DFT results

CuAu-ordered Ga0.5Al0.5As [P-4m2] was studied in PBEsol, where its volume equals 23.0 Å³ per atom.
Within PET-OMAD-S (machine-learned potential), BeCdZnTe3 [P3m1] is found to have a volume of 28.0 Å³ per atom.
Within r2SCAN, NbSiC2 [P3m1] is found to have a volume of 12.3 Å³ per atom.
Within PBE, CsCl-type YZn (-1% biaxial strain in the (001) plane) is found to have a volume of 22.2 Å³ per atom. Experiment gives unstrained YZn (Pm-3m) a volume of 22.90 Å³/atom (diffraction).
AlB3N4 [P-43m] was studied in PET-OMat-S (machine-learned potential), where its volume equals 7.1 Å³ per atom.
antifluorite potassium sulfide was studied in LDA, where its volume equals 30.9 Å³ per atom. In experiments on it, the volume is 33.65 Å³/atom (diffraction).
Within PET-OMat-S (machine-learned potential), NbRuGa2 [I-4m2] is found to have a volume of 15.5 Å³ per atom.
Within PET-OMAD-S (machine-learned potential), ordered Zr0.5Ti0.5N [P4/mmm] is found to have a volume of 10.7 Å³ per atom.
Within r2SCAN+D4, antifluorite sodium sulfide (+2% biaxial strain in the (001) plane) is found to have a volume of 23.2 Å³ per atom. Experiment gives unstrained Na2S (Fm-3m) a volume of 23.39 Å³/atom (diffraction).
Within r2SCAN, CuAl3 [I4/mmm] is found to have a volume of 14.7 Å³ per atom.
Within LDA, B2 cobalt aluminide [Pm-3m] is found to have a volume of 10.9 Å³ per atom.
Within PBEsol, zinc-blende beryllium selenide (at 8 GPa) is found to have a volume of 15.5 Å³ per atom.
Within PBEsol, 3R-silver indium oxide (+0.5% biaxial strain in the (0001) plane) is found to have a volume of 14.7 Å³ per atom. Measurements on unstrained AgInO2 (R-3m) find a volume of 14.63 Å³/atom (diffraction).
Within PET-MAD-S 1.6 (machine-learned potential), SrGaGeH [P3m1] (+1% biaxial strain in the (0001) plane) is found to have a volume of 19.4 Å³ per atom.
RhCuAl2 [P4/mmm] was studied in MACE-MPA-0 (machine-learned potential), where its volume equals 13.3 Å³ per atom.
NaInSe2 [R-3m] was studied in PET-MAD-S 1.6+D3(BJ) (machine-learned potential), where its volume equals 23.4 Å³ per atom. In experiments on it, the volume is 23.79 Å³/atom (diffraction).
Within PET-OMat-S (machine-learned potential), CoAl3 [P4/mmm] is found to have a volume of 14.2 Å³ per atom.
Within GFN1-xTB (tight binding), alpha-tin (+2.4% biaxial strain in the (111) plane) is found to have a volume of 35.4 Å³ per atom. Experiment gives unstrained Sn (Fd-3m) a volume of 34.19 Å³/atom (diffraction).
Within PBE, CsCl-type ruthenium aluminide (at 6 GPa) is found to have a volume of 13.3 Å³ per atom. In experiments on RuAl (Pm-3m) at ambient pressure, the volume is 13.39 Å³/atom (diffraction).
L12 PdAu3 [Pm-3m] was studied in PBEsol, where its volume equals 16.3 Å³ per atom.
beta-brass (CuZn) [Pm-3m] (at 4 GPa) was studied in r2SCAN, where its volume equals 12.1 Å³ per atom. Measurements on CuZn (Pm-3m) at ambient pressure find a volume of 12.77 Å³/atom (diffraction).
carobbiite (potassium fluoride) was studied in optB88-vdW, where its volume equals 18.8 Å³ per atom. When it is measured, the volume is 19.11 Å³/atom (diffraction).
ordered Ga0.5Al0.5P [P3m1] was studied in r2SCAN, where its volume equals 20.6 Å³ per atom.
hexagonal LiO [P63/mmc] (at 6 GPa) was studied in r2SCAN+rVV10, where its volume equals 7.4 Å³ per atom. As measured, LiO (P63/mmc) at ambient pressure has a volume of 8.37 Å³/atom (diffraction).
CsCl-type TiRu (at 6 GPa) was studied in PBE, where its volume equals 14.3 Å³ per atom. In experiments on TiRu (Pm-3m) at ambient pressure, the volume is 14.42 Å³/atom (diffraction).
antifluorite potassium oxide [Fm-3m] was studied in LDA, where its volume equals 19.5 Å³ per atom. As measured, K2O (Fm-3m) has a volume of 22.22 Å³/atom (diffraction).
Within PBE, titanium aluminide [P-3m1] (4 + 4 superlattice) is found to have a volume of 17.0 Å³ per atom.
CsAu [Pm-3m] was studied in AM05, where its volume equals 37.0 Å³ per atom. Experiment gives it a volume of 38.71 Å³/atom (diffraction).
ZnSe [Fm-3m] was studied in r2SCAN+D3(BJ), where its volume equals 18.4 Å³ per atom. Measurements on ZnSe (F-43m) find a volume of 22.76 Å³/atom (diffraction).
Within PET-OMat-S (machine-learned potential), Hf2Ge [I4/mcm] is found to have a volume of 19.4 Å³ per atom.
Within PBEsol, B1 rubidium fluoride is found to have a volume of 22.1 Å³ per atom. When it is measured, the volume is 22.43 Å³/atom (diffraction).
cubic cadmium sulfide [F-43m] was studied in MS2, where its volume equals 25.3 Å³ per atom. As measured, CdS (F-43m) has a volume of 24.81 Å³/atom (diffraction).